With PBEsol, we obtain for tetragonal Pb₄Ga₄GeS₁₂ in P4̄2₁c, tetragonal an average volume per atom of 23.1 Å3/atom. In experiments on Pb4Ga4GeS12 (P-421c), the volume is 23.43 Å³/atom (293 K, diffraction).
With AM05, we obtain for ferruccite (sodium fluoroborate) an average volume per atom of 12.8 Å3/atom. In experiments on NaBF4 (Cmcm), the volume is 12.11 Å³/atom (diffraction).
Calculations on LaAuSb2 in P4/nmm with LAK yield an E_f of -0.74 eV/atom.
With PBE+D3, we obtain for Sr2CaWO6 in P21/c an average volume per atom of 13.9 Å3/atom. Measurements on Sr2CaWO6 (P21/c) find a volume of 13.84 Å³/atom (293 K, diffraction).
With BLYP, we obtain for green phase Er211 (remark: in its own antiferromagnetic order; 4f moments left out) a net magnetization of 0.00 μB/atom.
With PBE+D3, we obtain for A15 Mo₃Al in Pm3̄n, cubic an E_f of -0.25 eV/atom.
Calculations on monoclinic SbTeI (antimony telluroiodide) in C2/m, monoclinic with PBE yield an average volume per atom of 39.8 Å3/atom. When it is measured, the volume is 34.63 Å³/atom (diffraction).
With B3LYP, we obtain for trirutile-type nickel tantalate a computed energy gap of 4.63 eV.
With PBE0, we obtain for orthorhombic Ba₃Er₂P₄S₁₆ in Pbcn, orthorhombic (geometry optimized with r2SCAN) (remark: 4f levels left out) a computed energy gap of 4.14 eV.
Calculations on rock salt germanium telluride with HSE06+D3 yield a lattice parameter a of 5.859 angstrom. Experiment gives it a = 6.01 Å (rocksalt).
With r2SCANh, we obtain for MgFe2O4 in Imma a net magnetization of 0.00 μB/atom. In the lab, MgFe2O4 (spinel, Fd-3m) shows a saturation moment per atom of 0.157 μB.
With AM05, we obtain for tetragonal Mn2Sb in P4/nmm a spin moment per Mn atom of 2.29 μB. In the lab, it shows an ordered moment of 2.1 μB (for Mn, site I, neutron diffraction).
With r2SCAN+rVV10, we obtain for full-Heusler Ni₂HfSn in Fm3̄m, cubic a compressional wave velocity vp of 4.69 km s⁻¹, a transverse speed of sound of 2.26 km s⁻¹ and a Debye temperature θD of 302 K. As measured, it has a Debye temperature of 280 K (calorimetric, low-temperature specific heat).
With r2SCAN+D3, we obtain for LiI in Fm-3m a bulk modulus B0 of 23 GPa. In the lab, it shows a bulk modulus of 18.8 GPa (NaCl type).
With r2SCAN+D3, we obtain for RuO2 in P42/mnm (remark: without LO-TO splitting) a maximum zone-center phonon frequency (no LO-TO splitting) of 717 1/cm. When it is measured, the highest zone-centre phonon is 715 cm⁻¹ (rutile, B2g, highest of Raman-active modes only, Raman scattering).
With AM05, we obtain for CsCl-type IrAl an E_f of -0.92 eV/atom. In the lab, it shows a formation enthalpy of -185.5 kJ/mol (powder, direct synthesis calorimetry).